Formula  Symmetry  lab value  Functional  Volume [Å³/atom]
Pb2As2O7  Imma  -  DFT-r2SCAN  12.2
orthorhombic Li₂MgSiTe₄  Pmn2₁  -  DFT-HSE06  30.5
monoclinic BrCd₂PSSeZn₂  Pc  -  DFT-r2SCAN  25.0
triclinic NaOH·H₂O  P1̄  -  r²SCAN+rVV10  8.3
hexagonal N₈Si₃Ta₄  P6₃/mmc  -  DFT-r2SCAN  9.5
ζ-vanadia  -  V2O5 (Pmmn): volume = 12.65 Å³/atom (diffraction)  r²SCAN+U  12.5
La3AlO6  Pnma  -  DFT-HSE06  16.9
rhombohedral Gd₃InO₆  R3̄  -  DFT-r2SCAN  15.1
hexagonal B₃F₃S₃  P6₃/m  -  optB86b-vdW  19.9
monoclinic B₂CsPd₁₅S₂  C2  -  DFT-r2SCAN  17.5
cubic Ge₆Ni₁₆SnY₆  Fm3̄m  -  DFT-r2SCAN  14.8
orthorhombic NNb₂Zn  Cmcm  -  DFT-r2SCAN  13.6
orthorhombic FeSiZr  Pnma  -  DFT-r2SCAN  15.4
hexagonal ordered In₀.₂₅Al₀.₇₅P  P6₃mc  -  DFT-r2SCAN  21.7
trigonal AlCNSi  P3m1  -  r²SCAN+rVV10  10.3
cubic BiCsK₂O₃  P2₁3  -  DFT-HSE06  23.3
monoclinic IMg₂Sb₃  C2/c  -  r²SCAN+rVV10  33.1
trigonal strontium bromide iodide  P3̄m1  -  vdW-DF-cx  40.8
orthorhombic K₂PdTe₂  Immm  -  r²SCAN+rVV10  31.9
FeCo2B  Pnma  -  DFT-r2SCAN  9.5
monoclinic S₄Sc₂Sn  C2/m  -  r²SCAN+rVV10  23.0
hexagonal N₄Sc₂Zn₃  P6₃/mmc  -  DFT-r2SCAN  11.4
triclinic ordered GeSe₀.₇₅S₀.₂₅  P1̄  -  r²SCAN+rVV10  23.0
orthorhombic IrNaSi₂  Cmcm  -  DFT-r2SCAN  17.8